{"formula": "Ga5N2As2Sb", "sg": "R3m", "xc": "DFT (LDA)", "cell volume per atom [Å³ per atom]": 19}
{"formula": "MgPd5", "sg": "No. 65", "xc": "rMS-RPBEl", "calculated bandgap [eV]": 0.0}
{"formula": "CaB2C2", "sg": "No. 140", "xc": "PBEsol+D3", "formation energy from the elements [eV atom⁻¹]": -0.4}
{"formula": "NbTa2W3", "sg": "P2/m", "xc": "hybrid DFT (HSE06)", "formation energy from the elements [eV atom⁻¹]": -0.1}
{"formula": "Lu4SnC2As", "sg": "No. 187", "xc": "PET-OMat-S (machine-learned potential)", "C44 [GPa]": 50.12, "VRH Poisson's ratio": 0.252, "polycrystalline longitudinal sound velocity [km s⁻¹]": 4.052, "transverse elastic wave velocity in the polycrystal [km s⁻¹]": 2.334, "ΘD (elastic) [K]": 284.6}
{"formula": "LaHfNi2Ge2", "sg": "P-3m1", "xc": "DFT (r2SCAN)", "ρ0λ along c [10⁻¹⁶ Ω m²]": 16.93}
{"formula": "NbMoCN", "sg": "No. 160", "case": "pressure: 5 GPa", "xc": "DFT (LDA)", "cell volume per atom [Å³ per atom]": 10}
{"formula": "PbGe8Si3", "sg": "P3m1", "case": "at 2 GPa", "xc": "DFT-PBEsol", "cell volume per atom [Å³ per atom]": 23}
{"formula": "FeCu2Sn4", "sg": "I4/mmm", "xc": "HSE03", "calculated bandgap [eV]": 0.0}
{"formula": "HgZnSeS", "sg": "No. 9", "xc": "DFT-PBEsol", "remark": "without LO-TO splitting", "highest optical phonon frequency at Γ [cm^-1]": 308}
{"formula": "NaYS2 (sodium yttrium sulfide)", "sg": "No. 166", "xc": "DFT (r2SCAN)", "crystal density [g/cm3]": 3.236, "mean distance to the closest neighbouring atom [Å]": 2.789, "length of lattice vector a [Å]": 3.973, "unit-cell edge length c [Å]": 19.82, "average Na-site bond length (6 nearest neighbors) [Å]": 2.910, "lab value": "a = 3.96 Å (X-ray diffraction)"}
{"formula": "Cu4Zn2Si2Se7S", "sg": "No. 6", "xc": "DFT-PBEsol", "effective mass of electrons [m0]": 0.10}
{"formula": "B20 manganese silicide", "sg": "No. 198", "case": "+2.25% equibiaxial strain in (001)", "xc": "DFT-PBEsol", "cell volume per atom [Å³ per atom]": 12, "lab value": "unstrained MnSi (P213): volume = 11.84 Å³/atom (diffraction)"}
{"formula": "Sn4Se3Te", "sg": "No. 65", "xc": "DFT (r2SCAN)", "calculated bandgap [eV]": 0.0}
{"formula": "Ba2As", "sg": "No. 225", "xc": "DFT-PBEsol", "cell volume per atom [Å³ per atom]": 38, "lab value": "Ba2As (I4/mmm): volume = 38.07 Å³/atom (diffraction)"}
{"formula": "Y3Au2Ga", "sg": "No. 123", "case": "+1.5% axial strain in the [100] direction", "xc": "DFT (r2SCAN)", "cell volume per atom [Å³ per atom]": 23}
{"formula": "Zn3In3AsP2Te3", "sg": "No. 8", "xc": "hybrid DFT (HSE06)", "mean bond length at the As site for 4-fold coordination [Å]": 2.589, "mean bond length at the P site for 4-fold coordination [Å]": 2.514}
{"formula": "PtNi3O6", "sg": "No. 146", "xc": "DFT (r2SCAN)", "cell volume per atom [Å³ per atom]": 10}
{"formula": "WZnAl2", "sg": "I-4m2", "xc": "PET-OMat-S (machine-learned potential)", "compression modulus [GPa]": 143}
{"formula": "chalcopyrite CuBSe2", "case": "-1.5% axial strain in the [001] direction", "xc": "DFT-PBEsol", "lowest zone-centre optic mode frequency (negative when imaginary) [cm^-1]": 71.03, "direction-averaged lattice contribution to the thermal conductivity at 300 K [W/m-K]": 7.821, "phonon thermal conductivity κph in the plane normal to c at 300 K [W/m-K]": 7.657, "phonon thermal conductivity along the c-axis at 300 K [W/m-K]": 8.148, "direction-averaged lattice contribution to the thermal conductivity at 300 K with every element isotopically pure [W/m-K]": 8.151}
{"formula": "RbAu2AsSe4", "sg": "No. 23", "case": "pressure: 1.5 GPa", "xc": "WC", "remark": "doubtful: it relaxed to a cell whose proportions differ from the given one's by over 8%", "cell volume per atom [Å³ per atom]": 27}
{"formula": "Na2AgTlBr3Cl3", "sg": "No. 1", "xc": "DFT-PBEsol", "transverse elastic wave velocity in the polycrystal [km s⁻¹]": 1.097, "ΘD (elastic) [K]": 123.6}
{"formula": "IrCuAl2", "sg": "No. 187", "xc": "DFT (r2SCAN)", "electrical resistivity at 300 K [micro-ohm cm]": 18}
{"formula": "Cd4HgS4Te", "sg": "No. 44", "case": "-2% equibiaxial strain in (001)", "xc": "Stillinger-Weber (force field)", "cell volume per atom [Å³ per atom]": 26}
{"formula": "TiWCu", "sg": "No. 129", "case": "+3.6% equibiaxial strain in (110)", "xc": "DFT (r2SCAN)", "electron-phonon interaction constant lambda": 0.337, "electron mean free path at 300 K [nm]": 7.779}
{"formula": "Sc2ZrZn", "sg": "P4/mmm", "xc": "DFT (r2SCAN)", "remark": "doubtful", "⟨vF⟩ [10⁵ m/s]": 2.422}
{"formula": "K2AlF5 (dipotassium pentafluoroaluminate)", "sg": "No. 123", "xc": "r²SCANh", "calculated minimum direct energy gap [eV]": 8.518}
{"formula": "MgYScHfO6", "sg": "No. 146", "case": "-2.4% equibiaxial strain in (0001)", "xc": "DFT-PBEsol", "energy relative to the unstrained structure [meV/atom]": 15.19, "half-trace of the in-plane stress tensor (compression negative) [GPa]": -8.577}
{"formula": "HfSc2Au", "sg": "P4/mmm", "xc": "PET-OMat-S (machine-learned potential)", "C44 [GPa]": 56.23, "VRH Poisson's ratio": 0.308, "polycrystalline longitudinal sound velocity [km s⁻¹]": 3.805, "transverse elastic wave velocity in the polycrystal [km s⁻¹]": 2.005, "ΘD (elastic) [K]": 240.3}
{"formula": "LiH", "sg": "Fm-3m", "xc": "DFT-PBEsol", "polycrystalline longitudinal sound velocity [km s⁻¹]": 10.75, "transverse elastic wave velocity in the polycrystal [km s⁻¹]": 7.308, "ΘD (elastic) [K]": 1192, "lab value": "longitudinal speed of sound = 10.15 km/s (polycrystal, 298 K, 7Li isotope, Voigt average of single-crystal constants, ultrasound), transverse speed of sound = 6.83 km/s (polycrystal, 298 K, 7Li isotope, Voigt average of single-crystal constants, ultrasound), Debye temperature = 1083 K (300 K, from elastic constants, from ultrasonic elastic constants)"}
{"formula": "Nb2Ta3", "sg": "No. 12", "xc": "PET-OMat-S (machine-learned potential)", "compression modulus [GPa]": 178}
{"formula": "In4AlP5", "sg": "No. 119", "xc": "TASK", "effective mass of electrons [m0]": 0.17}